First-principles data

We ran r2SCAN meta-GGA on AlB2 [P6/mmm] and found that its volume is 8.4 Å³ per atom.
When caesium lithium yttrium chloride [I4/mmm] is calculated with PET-MAD-S 1.6 (machine-learned potential), the volume is 28.9 Å³ per atom. In the lab, Cs2LiYCl6 (Fm-3m) shows a volume of 28.82 Å³/atom (diffraction).